First-principles data

With r²SCAN+rVV10, we obtain for CdTe (at 4 GPa) a computed Eg (direct) of 1.416 eV. As measured, CdTe (zinc blende, F-43m) at ambient pressure has a band gap of 1.5 eV.
With PBEsol, we obtain for rock-salt NaBr a computed Eg (direct) of 4.059 eV. In the lab, it shows a band gap of 7.1 eV.
Calculations on Al2PSb in P-4m2 (-2% uniaxial strain along [100]) with PBEsol0 yield a computed Eg (direct) of 1.756 eV.
Calculations on GeC in R3̄m, rhombohedral (+2.4% uniaxial strain along [0001], other dimensions held) with RPBE yield a computed Eg (direct) of 1.415 eV.
Calculations on AlBP₂ in R3m, rhombohedral (+2% uniaxial strain along [11-20], other dimensions held) with HSE06 yield a computed Eg (direct) of 2.152 eV.
Calculations on LiYTe₂ in R3̄m, rhombohedral with r²SCAN+rVV10 yield a computed Eg (direct) of 2.419 eV.
Calculations on ScAl₂N₃ in P3m1, trigonal with PBEsol yield a computed Eg (direct) of 2.982 eV.
With HSEsol, we obtain for Cs₂NiF₆ in Fm3̄m, cubic a computed Eg (direct) of 4.478 eV.